crystal; space group; system; theory; remark; result; experiment
(010) orthorhombic Fe1 Ge1 Ta1 surface; Pnma; 3.8 Å thin film; DFT-r2SCAN; -; net magnetic moment 0.62 μB per atom; -
O1 Zr3; -; film with its surfaces parallel to the (112̄0) planes, roughly 11 Å in thickness, outermost Zr sites occupied by Hf; rev-vdW-DF2; -; density of states within about 0.2 eV of the Fermi level 0.808 states/eV per atom; -
Pb2Hg2SeS3; P3m1; -; DFT-r2SCAN; -; formation energy -0.40 eV per atom; -
orthorhombic S1 Se1 Zr1; Pmn2₁; -; HSE06+D3(BJ); -; "calculated widest gap near the Fermi level 1.410 eV; calculated gap between filled and empty levels 1.410 eV"; S1 Se1 Zr1 (alloy, P-3m1): band gap = 1.32 eV (optical absorption)
Rb2CaZn2Se4; C2/m; (010) surface, 6.2 Å film; DFT-r2SCAN; -; ionization potential 3.64 eV; -
(100) tetragonal Au3 Pd4 Sn1 surface; I4/mmm; 8.4 Å thin film; rev-vdW-DF2; doubtful; density of states within about 0.2 eV of the Fermi level 0.387 states/eV per atom; -
(112̄0) rhombohedral Ba1 F6 Re1 surface; R3̄m; 3.7 Å thin film; DFT-HSE06; -; "mean distance to the nearest neighbour 2.040 Å; distance between the film's outermost nuclei 2.599 Å; shortest distance between two atoms 1.956 Å"; -
K2LaO6I; Fm-3m; neutral I vacancy, 40-atom cell; DFT-r2SCAN; -; "calculated widest gap near the Fermi level 2.357 eV; calculated gap between filled and empty levels 0.000 eV"; -
YScIr; Pnma; -; HSEsol; -; density of states within about 0.4 eV of the Fermi level 0.618 states/eV per atom; -
(101̄0) hexagonal Fe2 Ge1 surface; P6̄2m; 22.8 Å thin film; DFT-PBEsol; -; work function 4.76 eV; -
(100) orthorhombic Ge2 Ni1 Ru1 Ti2 surface; Pmn2₁; 3.8 Å thin film; DFT-HSE06; doubtful: it includes the strain energy of another functional's geometry; surface energy 1.98 J/m²; -
(010) orthorhombic Ga4 Pd1 Pt1 Sc2 surface; Amm2; 4.2 Å thin film; DFT-PBEsol; -; density of states within about 0.2 eV of the Fermi level 0.723 states/eV per atom; -
Nb4Mo3Rh; Pmmm; -; DFT-r2SCAN; -; "lattice constant a 3.219 Å; lattice constant b 4.548 Å; lattice constant c 9.011 Å"; -
tetragonal Nb1 Ni1; P4/mmm; -; PET-OMat-S (machine-learned potential); -; formation energy -0.14 eV per atom; Nb1 Ni1 (phase not stated): formation enthalpy = -45.2 kJ/mol
tetragonal Nb6 W1 Zn1; I4/mmm; -; DFT-r2SCAN; -; density of states within about 0.4 eV of the Fermi level 0.960 states/eV per atom; -
monoclinic Co3 Ge2 Ni1 Si2 Ti2; C2; -; PET-OMat-S (machine-learned potential); -; "transverse speed of sound in a polycrystal 2.962 km/s; elastic Debye temperature 416.4 K"; -
triclinic Au7 Ga4 Y3; P1̄; neutral point defect V_Y (site 1 of 2), 28-atom simulation cell; DFT-PBEsol; -; density of states within about 0.4 eV of the Fermi level 0.450 states/eV per atom; -
NiCu2Al2; R3m; neutral Al vacancy (next to 6 Al and 6 Cu), 35-atom cell; EV93; -; density of states within about 0.4 eV of the Fermi level 0.479 states/eV per atom; -
orthorhombic Ga1 O1 Sc3; Cmcm; -; DFT-PBEsol; -; volume 16.2 Å³ per atom; -
Sc2MnS4; Fd-3m; neutral Sc-on-Mn antisite, 28-atom cell; DFT-r2SCAN; not the ground state; "mean outward shift of the defect site's first shell of neighbours 0.024 Å; largest shift of a host atom 0.050 Å"; -
monoclinic ordered Mg₀.₅Cd₀.₅S₀.₅Se₀.₅; Cm; -; DFT-HSE06; -; "calculated widest gap near the Fermi level 2.606 eV; calculated gap between filled and empty levels 2.606 eV"; -
(010) orthorhombic Pb4 Se2 Sn1 Te3 surface; Imm2; 12.6 Å thin film; DFT-HSE06; doubtful: the k-points may have missed a band edge, or a crossing of bands; calculated smallest direct gap 1.397 eV; -
scheelite-type CaMoO4; I41/a; V substituting for Ca, 1 in 8; DFT-PBEsol; -; substitution energy 4.75 eV; -
ordered ReS₀.₅Se₀.₅Te; -; two-dimensional structure; DFT-HSE06; -; "calculated widest gap near the Fermi level 1.752 eV; calculated gap between filled and empty levels 1.752 eV"; -
Ba3SnN; P63/mmc; (11-20) surface, 7.6 Å film; DFT-HSE06; -; work function 2.14 eV; -
cubic Ba2 O6 Re1 Zn1; Fm3̄m; point defect Sr_Ba, 1 out of 8; r²SCAN+rVV10; -; substitution energy 0.13 eV; -
tetragonal Al2 Ru3 Ta1 Ti4; P4mm; neutral point defect Ru_Al (next to 4 Al, 2 Ru and 8 Ti), 40-atom simulation cell; DFT-PBEsol; -; density of states within about 0.4 eV of the Fermi level 0.771 states/eV per atom; -
phi-AgIn₂; I4/mcm; point defect Ru_In, Ru doping level: 25%; DFT-r2SCAN; -; "mean distance from the doped site to its 15 nearest neighbours 3.291 Å; change in volume per atom -13.17 %"; -
3R delafossite YCuO₂; -; point defect W_Cu, 1 out of 13; BLYP; doubtful: it includes the strain energy of another functional's geometry; substitution energy 3.03 eV; -
monoclinic B3 W4; C2/m; -; DFT-r2SCAN; -; "lattice constant a 11.34 Å; lattice constant b 3.087 Å; lattice constant c 4.686 Å; density 15.84 g/cm³; mean distance to the nearest neighbour 2.057 Å; β of the conventional cell 100.9 °"; -
(001) tetragonal Fe3 Pt2 surface; I4/mmm; 9.2 Å thin film; TM; -; "density of states within about 0.2 eV of the Fermi level 1.095 states/eV per atom; spin polarisation near the Fermi level -67.97 %; largest spin moment on one atom 3.105 μB"; -
(100) orthorhombic Ba1 Si1 Sr1 surface; Pnma; 8.4 Å thin film; DFT (LDA); -; calculated smallest direct gap 0.278 eV; -